| formula | symmetry | case | lab value | theory | remark | result |
|---|---|---|---|---|---|---|
| ordered W0.5Mo0.5 | Cmmm | - | - | SCAN | - | mean atomic volume 15.6 A^3/atom |
| ordered PtS0.5Se1.5 | - | two-dimensional crystal | - | HSE03 | doubtful | E_vac − E_CBM 4.16 eV |
| VNb2HfC4 | R3m | (0001) biaxial strain, ε = +1% | - | rev-vdW-DF2 | - | theoretical E_g 0.00 eV |
| Ni3Li3TeO8 | R-3m | - | - | PBEsol | - | mean atomic volume 9.8 A^3/atom |
| Mo3W3B2P2 | Amm2 | (001) biaxial strain, ε = +1% | - | PBEsol | - | mean atomic volume 12.8 A^3/atom |
| CrNaN2 | I-42d | (001) biaxial strain, ε = -1.6% | - | PBE | - | magnetic moment per atom 0.24 Bohr magnetons per atom |
| WNbO4 | I-4m2 | (001) biaxial strain, ε = +1.6% | - | r2SCAN | - | cell length a 4.050 Å; cell parameter along the c axis 8.485 Å; density 8.131 g/cc; ⟨d_NN⟩ 2.025 Å; minimum first-shell coordination distance d_min of Nb 2.025 Å; longest Nb–X distance (X = first-shell neighbor) 2.137 Å |
| Janus SnSSe | - | (0001) biaxial strain, ε = +1.5% | - | PBE+D3(BJ) | - | cell length a 3.810 Å; cell parameter along the c axis 5.814 Å; density 5.219 g/cc; ⟨d_NN⟩ 2.659 Å; minimum first-shell coordination distance d_min of Se 2.714 Å; longest Se–X distance (X = first-shell neighbor) 2.714 Å |
| ordered W0.5Mo0.5Pt | Pm | uniaxially strained by +4.5% along [001] | - | r2SCAN | - | cell length a 5.593 Å; b-axis length 4.448 Å; cell parameter along the c axis 5.859 Å; density 17.86 g/cc; ⟨d_NN⟩ 2.735 Å; minimum first-shell coordination distance d_min of W 2.688 Å |
| hafnium disulfide | - | two-dimensional crystal | - | PBE | - | lowest q = 0 optical phonon frequency ν_opt (minus sign if imaginary) 142.9 cm-1 |
| Ti3MoAl8 | Imm2 | +1.5% biaxial strain in the (001) plane | - | PBEsol | - | DOS near E_F (about ±0.4 eV) 0.579 states/eV per atom; E_strained − E_unstrained 4.613 meV/atom; average in-plane normal stress (+ tensile, − compressive) 3.094 GPa |
| CsKAu2 | P4/mmm | - | - | PBE | - | c33 16.83 GPa; c44 6.88 GPa |
| MgZn2Te3 | P3m1 | +1.6% biaxial strain in the (11-20) plane, other dimensions held | - | PET-OMat-S (machine-learned potential) | - | E_strained − E_unstrained 4.493 meV/atom; average in-plane normal stress (+ tensile, − compressive) 1.379 GPa |
| tantalum arsenide | I4_1md | (001) biaxial strain, ε = +1% | - | PBE | - | lowest q = 0 optical phonon frequency ν_opt (minus sign if imaginary) 115.0 cm-1 |
| aluminum hydride | R-3c | (0001) biaxial strain, ε = -2.4% | unstrained AlH3 (R-3c): optical gap 3.72 eV (powder, UV-vis diffuse reflectance absorption edge) | HSEsol | - | theoretical E_g 3.28 eV |
| beta-copper(I) chloride | - | - | - | PW91 | - | lowest q = 0 optical phonon frequency ν_opt (minus sign if imaginary) 46.13 cm-1 |
| NiPdSi2 | P2_1/m | - | - | MACE-MPA-0 (machine-learned potential) | - | mean atomic volume 13.4 A^3/atom |
| LiFeN | P63mc | +1.5% uniaxial strain along [0001], other dimensions held | - | PBEsol | doubtful: the gap is so narrow that the bands may be crossed or inverted | theoretical minimum vertical band gap 0.539 eV |
| W2ZrN3 | I4/mmm | - | - | r2SCAN+SOC | - | mean atomic volume 10.7 A^3/atom |
| Ag2P | P6/mmm | - | - | PBE+D3(BJ) | - | DOS near E_F (about ±0.2 eV) 0.370 states/eV per atom; Fermi-surface average of v_F 7.710 10⁵ m/s |
| Sn3S4Se2 | - | two-dimensional crystal, in-plane uniaxial ε = +0.75%, ⊥ shortest lattice translation | - | PBEsol | - | transverse in-plane strain ε_trans -0.172 % |
| MoHfTi2C4 | P2/m | uniaxially strained by +1.2% along [001] | - | PBE | - | DOS near E_F (about ±0.2 eV) 0.391 states/eV per atom; E_strained − E_unstrained 2.246 meV/atom; uniaxial stress (tension positive) 5.454 GPa |
| Sc4YN5 | C2/m | - | - | PET-OMat-S (machine-learned potential) | - | lowest q = 0 optical phonon frequency ν_opt (minus sign if imaginary) 174.9 cm-1 |
| V3HfO8 | C2/m | - | - | PBEsol | - | DOS near E_F (about ±0.4 eV) 0.526 states/eV per atom; spin polarisation near the Fermi level 89.54 %; highest spin magnetic moment among all atomic sites 1.031 μB |
| MoWV2Te8 | P3m1 | (0001) biaxial strain, ε = +1% | - | rev-vdW-DF2 | - | DOS near E_F (about ±0.4 eV) 0.347 states/eV per atom; spin polarisation near the Fermi level -17.73 %; highest spin magnetic moment among all atomic sites 0.871 μB; E_strained − E_unstrained 2.041 meV/atom; average in-plane normal stress (+ tensile, − compressive) 1.276 GPa |
| Cu2WTi | P4/mmm | - | - | PBEsol | - | mean atomic volume 13.6 A^3/atom |
| Ga4In2Se3S3 | - | two-dimensional crystal, uniaxial strain of +6% parallel to the shortest primitive vector | - | HSE06@PBE | doubtful | ionization energy 6.36 eV |
| orthorhombic zinc germanium nitride | - | (001) biaxial strain, ε = -1.5% | - | PET-OMat-S (machine-learned potential) | - | E_strained − E_unstrained 6.299 meV/atom; average in-plane normal stress (+ tensile, − compressive) -5.882 GPa |
| MoSSe | P3m1 | - | - | GFN1-xTB (tight binding) | doubtful: it relaxed to a cell whose proportions differ from the given one's by over 8% | mean atomic volume 19.0 A^3/atom |
| MgSnTe2 | R-3m | at 3 gigapascals | - | LDA | - | mean atomic volume 27.0 A^3/atom |
| AlIn2PAs2 | Cm | at 2 gigapascals | - | PBEsol | - | harmonic average of the effective mass of holes over crystal directions 0.110 m_e |
| Sn2PbBaO6 | Cm | - | - | PBEsol | doubtful: it relaxed to a cell whose proportions differ from the given one's by over 8% | theoretical E_g 1.10 eV |